DFT results

formula & symmetry & system & expt. & functional & remark & result \\
\hline
HfNbO4 & I41md & - & - & DFT-r2SCAN & - & mass per unit volume 7.54 g/cm^3; ΔE vs. competing phases 87 meV per atom; cohesive energy 7.24 eV per atom \\
YZr$_4$N$_6$ & #63 & - & - & r2SCAN+rVV10 & - & elongation of the Wulff shape 1.06; flatness of the Wulff polyhedron 1.04; percentage area of the main crystallographic form in the equilibrium habit 41 %; area-weighted mean surface energy from the Wulff construction 1.994 J/m2; formation energy of a 5-nanometer particle -1.778 eV per atom \\
Cu$_3$PSe$_2$S$_2$ & #31 & As substituting for Se ($\mathrm{As_{Se}}$) & - & the study of a defect (r2SCAN, along one configuration coordinate) & - & room-temperature spectral width of the acceptor emission 0.17 eV \\
LaFeGe$_3$(100) & #107 & - & - & DFT-r2SCAN & - & surface energy 1.0 J/m2 \\
AcNiIn(001) & #12 & slab: large & - & RPBE & - & E$_{ads}$(H) from RPBE -0.464 eV \\
YTaN2 & Pnma & dilute C solute & - & DFT-r2SCAN & - & ΔH$_{sol}$(C on N site) -0.55 eV; E$_{sol}$(C_N) at the solubility limit 0.43 eV; misfit volume of substitutional carbon on the nitrogen sublattice 0.9 Å^3 \\
zinc-blende gallium phosphide & #216 & - & smallest direct gap = 2.77 eV (E0 transition), band gap = 2.27 eV (zincblende, 300 K), density = 4130 kg/m³ (cubic -43m) & DFT-HSE06 & - & calculated E$_g$^dir 2.72 eV; calculated SOC-corrected band gap 2.24 eV; mass per unit volume 4.09 g/cm^3; ΔE vs. competing phases -453 meV per atom \\
nickel germanide (NiGe) & #129 & - & - & DFT-r2SCAN & - & formation energy from the elements -0.1 eV per atom \\
Y$_{16}$PdAl$_{15}$O$_{48}$ & #2 & - & - & r2SCAN0 & - & cell volume per atom 10 Å³ per atom \\
HgBeS$_2$ & #122 & - & - & HSE06+D3 & - & calculated band-gap energy 2.6 eV \\
Mn2FeGa3 & Cmce & - & - & DFT-r2SCAN & - & maximum local magnetic moment 3.40 Bohr magnetons; magnetization 0.00 T; spin polarization ratio at the Fermi energy (absolute value) 0.00 %; energetic preference for ferromagnetism over the lowest-lying alternative ordering -79 meV per magnetic atom \\
Ag$_2$BeSnTe$_4$ & #82 & - & - & DD-r2SCANH with spin-orbit coupling & - & calculated band-gap energy 0.9 eV \\
Bi3In3S8 & R-3m & (01-12) surface & - & r2SCAN+rVV10 & - & surface energy 0.3 J/m2 \\
Bi$_3$AsTe$_3$ & #11 & - & - & r2SCAN+rVV10 & - & K$_0$ 29 GPa \\
Na$_5$Gd$_4$Si$_4$O$_{16}$F & #82 & - & - & DFT-HSE06 & - & calculated E$_g$^dir 6.55 eV; calculated SOC-corrected band gap 6.35 eV \\
HfTi$_2$C$_3$(010) & #71 & - & - & the study of adsorption in HSE06+D4 (starting from r2SCAN's structures) & - & H* adsorption energy ΔE$_{ads}$ (hybrid DFT, HSE06+D4) -0.94 eV; N* adsorption energy ΔE$_{ads}$ (hybrid DFT, HSE06+D4) -0.40 eV; E$_{ads}$(H) − E$_{ads}$(N) (HSE06+D4) -0.54 eV \\
MgZr$_4$N$_5$ & #87 & - & - & DFT (LDA) & - & K$_0$ 260 GPa \\
dhcp lanthanum & - & - & volume = 37.42 Å³/atom (diffraction) & DFT-r2SCAN & - & cell volume per atom 37 Å³ per atom \\
Ca$_2$Pd$_3$Au & #166 & - & - & DFT-r2SCAN & - & mass per unit volume 8.53 g/cm^3; ΔE vs. competing phases -14 meV per atom; cohesive energy 4.06 eV per atom; density of states at the Fermi energy 0.39 per eV per atom \\
Lu$_5$Ga$_3$(11-22) & #193 & - & - & DFT-r2SCAN & - & WF 3.3 eV \\
rock-salt ScC & Fm-3m & - & - & DFT-r2SCAN & - & formation energy from the elements -0.3 eV per atom \\
Ba$_2$Si$_5$N$_8$ & #31 & - & - & an estimate of Ce³⁺'s light (PBEsol ΔSCF and a learned potential's force constants, scaled to measurement) & - & estimated E$_{em}$ (Ce³⁺, 5d→4f) 2.73 eV \\
MgAs$_2$ & #98 & - & - & r2SCAN+rVV10 & - & formation energy from the elements -0.4 eV per atom \\
Cd2SnSe4 & I-4 & - & - & r2SCAN+rVV10 & - & mass per unit volume 5.55 g/cm^3; ΔE vs. competing phases 13 meV per atom; cohesive energy 3.01 eV per atom \\
Mn3Ge5Br16 & Cm & gap: HSE06, wavelength: 589, thickness: 500 & - & r2SCAN with independent particles and HSE06's gap, at 589 nm & - & n at 589 nm (for ħω < direct E$_g$) 2.21; birefringence Δn at 589 nm for a photon energy below the direct gap 0.058 \\
Ba$_{18}$Sr$_{35}$CaO$_{54}$ & #1 & - & - & DFT-r2SCAN & - & cell volume per atom 18 Å³ per atom \\
CuGa$_2$AsSe$_2$ & #119 & - & - & DFT-HSE06 & - & calculated E$_g$^dir 0.94 eV; calculated SOC-corrected band gap 0.86 eV \\
Ni$_4$Si & #65 & - & - & DFT-r2SCAN & - & shear modulus μ 99 GPa; modulus of elasticity in tension 260 GPa \\
MgBeSe$_2$ & #122 & Li substituting for Be ($\mathrm{Li_{Be}}$) & - & r2SCAN, against HSE06's band edges & - & depth ΔE of the deepest defect level from the closer of E$_c$ and E$_v$ 0.77 eV; depth of the impurity acceptor level above the top of the valence band 0.77 eV \\
Nd$_3$NSe$_3$ & #62 & As substituting for Se ($\mathrm{As_{Se}}$) & - & the study of a defect (r2SCAN+rVV10, against HSE06's band edges) & - & defect formation energy at mid-gap under the most favorable growth conditions 1.22 eV \\
ordered Mg$_{0.25}$Hg$_{0.5}$Cd$_{0.25}$Te & #121 & - & - & HSE06 with spin-orbit coupling & - & calculated band-gap energy 0.8 eV \\
Pa3Pd7P4 & C2/m & (112) surface & - & the study of a molecule's splitting in DFT (r2SCAN, on a path from the gas that only a learned potential relaxed) & on (112) & r2SCAN E$_{act}$ for surface dissociation of H$_2$S (gas-phase initial state) 0.00 eV \\